First-principles data

- Cu3ScAl2O6 (space group C2/m): HSE06+BSE index of refraction n at a wavelength of 589 nm accounting for electron-hole attraction 2.483
- Be8SeO7 (space group P3m1): HSE06+BSE index of refraction n at a wavelength of 589 nm accounting for electron-hole attraction 1.927
- SrSnO3 (space group Cmcm): HSE06+BSE index of refraction n at a wavelength of 589 nm accounting for electron-hole attraction 2.043
- spinel Mg2GeO4, uniaxially strained by +1.5% along [001]: G0W0+BSE index of refraction n at a wavelength of 589 nm accounting for electron-hole attraction 1.763; vs experiment: unstrained Mg2GeO4 (Fd-3m): refractive index = 1.769 (powder, at 589 nm, grain immersion in white light)
- ilmenite-type MgGeO3 (space group R-3), +0.5% uniaxial strain along [0001]: HSE06+BSE index of refraction n at a wavelength of 589 nm accounting for electron-hole attraction 1.910; vs experiment: unstrained MgGeO3 (phase not stated): refractive index = 1.759 (at 589 nm, greatest principal value)
- Ga3AlN4 (space group R3m), uniaxially strained by +1.6% along [11-20]: HSE06+BSE index of refraction n at a wavelength of 589 nm accounting for electron-hole attraction 2.364
- Sr3Ga3Ge2SbO14 (space group P321): G0W0+BSE index of refraction n at a wavelength of 589 nm accounting for electron-hole attraction 1.853
- monoclinic ZrO2: G0W0+BSE index of refraction n at a wavelength of 589 nm accounting for electron-hole attraction 2.262; vs experiment: refractive index = 2.13 (monoclinic, at 589 nm)
- Ga4AlBN6 (space group R3), at 8 GPa: HSE06+BSE index of refraction n at a wavelength of 589 nm accounting for electron-hole attraction 2.362
- ZnSiO3 ilmenite, [1-100] axis strained by -2.25%, remaining dimensions unchanged: HSE06+BSE index of refraction n at a wavelength of 589 nm accounting for electron-hole attraction 1.916; vs experiment: unstrained ZnSiO3 (amorphous): refractive index = 1.65 (at 589 nm)
- 4H-SiC (space group P63mc), +1.6% uniaxial strain along [11-20]: HSE06+BSE index of refraction n at a wavelength of 589 nm accounting for electron-hole attraction 2.711; vs experiment: unstrained SiC (4H, P63mc): refractive index = 2.712
- AlB3N4 (space group P-4m2): G0W0+BSE index of refraction n at a wavelength of 589 nm accounting for electron-hole attraction 2.151
- rock-salt CaO (space group Fm-3m): HSE06+BSE index of refraction n at a wavelength of 589 nm accounting for electron-hole attraction 2.059; vs experiment: refractive index = 1.84 (lime, average index)
- PbBrI (space group P2_1/m): HSE06+BSE index of refraction n at a wavelength of 589 nm accounting for electron-hole attraction 2.702
- LiCuAl2Se4 (space group I-4): G0W0+BSE index of refraction n at a wavelength of 589 nm accounting for electron-hole attraction 2.657
- BN (space group F-43m), +2.4% (110) biaxial strain: HSE06+BSE index of refraction n at a wavelength of 589 nm accounting for electron-hole attraction 2.261; vs experiment: unstrained BN (zincblende, F-43m): refractive index = 2.117 (visible range)